When MoMn₂Co₃As₃ (space group Imm2) is calculated with r2SCAN meta-GGA, the net spin moment is 0.89 μB/atom.
When LaTaON₂ (lanthanum tantalum oxynitride) (space group Ima2) is calculated with HSE06 hybrid DFT, the formation energy per atom is -2.07 eV/atom.
When Sc₂Cl₃ (scandium sesquichloride) (space group C2/m) is calculated with DD-RSH-CAM, the calculated band-gap energy is 1.40 eV.
We ran r2SCAN meta-GGA on Sr2ZrReO6 (space group P21/c) and found that its volume is 13.2 A^3/atom.
We ran HSE06 hybrid DFT on KCaBiI₆ (space group R3) and found that its calculated E_g^dir is 3.40 eV.
When Y₂SeBr₃ (space group Imm2) is calculated with HSE06 hybrid DFT, the calculated band-gap energy is 0.00 eV.
We ran r2SCAN meta-GGA on K₂LiRh (space group Fm3̄m) and found that its theoretical density is 2.73 g/cm3, its cohesive energy is 1.50 eV/atom and its DOS at the Fermi level is 0.509 per eV per atom.
We ran an optimally tuned hybrid (PBE-based, with a spin-orbit correction) on chalcopyrite copper aluminum ditelluride and found that its min. direct gap minus E_g (optimally tuned hybrid DFT) is 0.02 eV.
We ran r²SCAN+rVV10 on NbOBrF₂ (space group Pc) and found that its theoretical density is 3.98 g/cm3, its formation energy ΔE_cp relative to the most competing phases is 23 meV per atom and its cohesive energy is 5.26 eV/atom.
We ran r²SCANh on TlAgSe (space group P4/nmm) and found that its formation energy per atom is -0.35 eV/atom. As measured, TlAgSe (phase not stated) has a formation enthalpy of -75.8 kJ/mol (298 K, EMF).
We ran r2SCAN meta-GGA on half-Heusler LiCaP and found that its theoretical density is 1.90 g/cm3, its formation energy ΔE_cp relative to the most competing phases is 90 meV per atom and its cohesive energy is 3.46 eV/atom.
When SiP₂ (silicon diphosphide) (space group Pnnm) is calculated with r²SCAN+rVV10, the volume is 16.0 A^3/atom. Experiment gives SiP2 (Pa-3) a volume of 15.36 Å³/atom (diffraction).